Calculated properties

Q: What does an independent-particle absorption spectrum (r²SCAN, shifted to HSE06's gap) give for boron oxide (B$_2$O$_3$) (Fdd2) (gap: HSE06, wavelength: 589, thickness: 500)?
A: The constringence is 71.6.

Q: What does hybrid DFT (HSE06) give for cubic thallium iodide?
A: The theoretical E$_g$^dir is 2.67 eV.
In the lab, TlI (Cmcm) shows a band gap of 2.8 eV.

Q: What does DFT-PBE give for Zr2Zn (I4/mmm)?
A: The rigidity modulus is 36 GPa and the Young's modulus of elasticity is 95 GPa.

Task: estimate the DFT (r2SCAN) result for La$_3$Zn$_{11}$ (Immm).
Answer: formation energy per atom -0.4 eV atom⁻¹

Q: What does DFT-PBE give for uranium diarsenide (UAs$_2$) (Fm$\bar{3}$m)?
A: The net spin moment is 0.0 μB/atom.

Q: What does DFT-PBE give for CaHfTa$_2$N$_5$ (Cmcm) (nonmagnetic calculation)?
A: The volumetric mass density is 9.90 g cm⁻³, the energy of cohesion is 6.98 eV atom⁻¹ and the DOS(E$_F$) is 0.14 per eV per atom.

Q: What does DFT-PBE give for CsHo$_2$CuSe$_4$ (Cmcm)?
A: The formation energy per atom is -1.5 eV atom⁻¹.

Q: What does DFT (r2SCAN) give for PmZnSbO (P4/nmm)?
A: The formation energy per atom is -1.9 eV atom⁻¹.

Task: estimate the DFT (r2SCAN) result for NaPdZr$_2$F$_{11}$ (C2/m).
Answer: cell volume per atom 15 Å³ per atom
Measurements on NaPdZr2F11 (C2/m) find a volume of 14.82 Å³/atom (diffraction).

Task: estimate the DFT (r2SCAN) result for Ba$_2$ThO$_4$ (P2$_1$/c) (nonmagnetic calculation).
Answer: volumetric mass density 6.74 g cm⁻³ and energy of cohesion 6.42 eV atom⁻¹

Q: What does r²SCAN+rVV10 give for PtRhTe$_2$I$_2$ (C2/m)?
A: The formation energy per atom is -0.3 eV atom⁻¹.

Task: estimate the the RPA on the volume (on PBEsol's orbitals) result for Y(SeH)Se (P21/m).
Answer: volume in the random-phase approximation 21.46 Å³ per atom

Q: What does DFT-PBE give for RbAu$_2$TaSe$_4$ (Ama2)?
A: The formation energy per atom is -0.6 eV atom⁻¹.

Task: estimate the DFT (r2SCAN) result for Ta6Ni7Ir2Pt5 (Cm).
Answer: net spin moment 0.0 μB/atom

Q: What does DFT (r2SCAN) give for ScVF6 (Fm-3m)?
A: The maximum local magnetic moment is 1.52 μB and the volume magnetization μ$_{0M}$ is 0.00 T.

Q: What does DD-r²SCANH with spin-orbit coupling give for ZnAl2Se4 (Amm2)?
A: The excess of the smallest direct bandgap over the fundamental bandgap at the DD-r2SCANH level is 0.13 eV.

Q: What does hybrid DFT (HSE06) give for YNbN$_2$I$_2$ (P2/c)?
A: The theoretical VBM–CBM gap is 2.2 eV.

Q: What does DFT (r2SCAN) give for Cu$_2$MnVS$_4$ (Pm)?
A: The net spin moment is 0.0 μB/atom.

Task: estimate the DFT (r2SCAN) result for quadruple perovskite SrCu$_3$Fe$_4$O$_{12}$ (Im$\bar{3}$).
Answer: maximum local magnetic moment 3.16 μB, volume magnetization μ$_{0M}$ 0.79 T and unsigned degree of spin polarisation at E$_F$ 77 %

Task: estimate the r²SCAN+rVV10 result for BeF2 (I-43m).
Answer: net spin moment 0.0 μB/atom

Q: What does r²SCAN+rVV10 give for CsRb$_2$TlSe$_2$ (Pmn2$_1$)?
A: The net spin moment is 0.0 μB/atom.

Q: What does DFT (r2SCAN) give for alpha-silver metavanadate?
A: The volumetric mass density is 4.76 g cm⁻³, the E$_{compound}$ − E$_{competing}$ phases is 5 meV atom⁻¹ and the energy of cohesion is 5.06 eV atom⁻¹.
As measured, AgVO3 (orthorhombic) has a density of 5200 kg/m³.

Task: estimate the DFT (r2SCAN) result for δ-tantalum oxynitride.
Answer: formation energy per atom -2.1 eV atom⁻¹

Task: estimate the DFT (r2SCAN) result for Sr$_5$MnO$_7$ (P4/mmm).
Answer: theoretical VBM–CBM gap 1.4 eV